RbHf₂Se₆(011) surface (#71) | r2SCAN+rVV10 | E_vac − EF: 5.50 eV
marcasite-type FeP2 (Pnnm) | the Bethe-Salpeter equation for an X-ray absorption spectrum (on r2SCAN's bands) | BSE absorption cross-section at the first P K-edge peak: 0.36 Mb
Pt₅HgP (#123) | a learned potential, Reuss's bound at 300 K, on a structure that the potential relaxed and DFT didn't | MLFF Reuss bound on the bulk modulus at T = 300 K: 222.4 GPa
Ga₂TeSe₂ (#9) | r2SCAN, harmonic | r2SCAN frequency of the lowest optical mode at Γ (negative values denote imaginary frequencies): 52 1/cm | highest zone-centre mode frequency from r²SCAN, neglecting LO–TO splitting: 249 1/cm | lowest cell-doubling phonon frequency (r2SCAN, negative if imaginary): 36 1/cm | r²SCAN minimum phonon frequency (negative if imaginary, otherwise set to 0): 0 1/cm | highest lattice vibrational frequency from the r2SCAN meta-GGA: 260 1/cm | r²SCAN mean phonon frequency: 146 1/cm
pyrite-type SnO₂ (#205) | r²SCAN | κL along the highest-κ direction at 300 K (r2SCAN, BTE): 19.93 W m⁻¹ K⁻¹
Pb₂WO₅(201̄) surface (#12) | r²SCAN | surface energy σ: 0.38 J/m2
AgCd2GaTe4 (I-42m) | HSE06+D3 | calculated band gap: 1.53 eV
GaCrO3 (R-3) | r²SCAN | ΔHf: -2.24 eV atom⁻¹
Zr₃MnOs₂ (#123) | r²SCAN | ΔHf: -0.41 eV atom⁻¹
calcite-type ZnCO₃ | rev-vdW-DF2 | ρ: 4.38 g/cm3 | decomposition energy ΔEd (compound minus competing phases): -84 meV/atom [measured: density 4.42 g/cm³]
Sr2SnBi2 (Immm) | r2SCAN+rVV10 | transport spin polarization (negative if minority spins dominate): 0.00 % | square root of the Fermi-surface average of v_F²: 7.45 10⁵ m/s | ħω_p (minimum over directions): 1.97 eV | ρ0λ: 25.2 10⁻¹⁶ Ω m² | resistivity times electron mean free path along the axis where the product is smallest: 16.4 10⁻¹⁶ Ω m² | resistivity × electron MFP, worst axis: 72.4 10⁻¹⁶ Ω m²
PdGe₂ (#58) | PBEsol with the coupling to phonons | electronic specific heat coefficient γ: 3.55 mJ/(mol K²)
LiNbO3-type MgTiO₃ | r²SCAN | volume per atom: 10.2 Å³ per atom [measured: MgTiO3 (R-3): volume 10.25 Å³/atom (diffraction)]
ScGaO₃ (#185) | HSE06 | calculated smallest direct band-gap energy Eg,dir: 5.07 eV | calculated band gap with SOC: 4.98 eV | ρ: 4.98 g/cm3 | decomposition energy ΔEd (compound minus competing phases): 3 meV/atom
CaIr₂GaSi(101) surface (#129) | r²SCAN | E_vac − EF: 3.40 eV
Na₈SnO₆ (#185) | r²SCAN | ΔHf: -1.56 eV atom⁻¹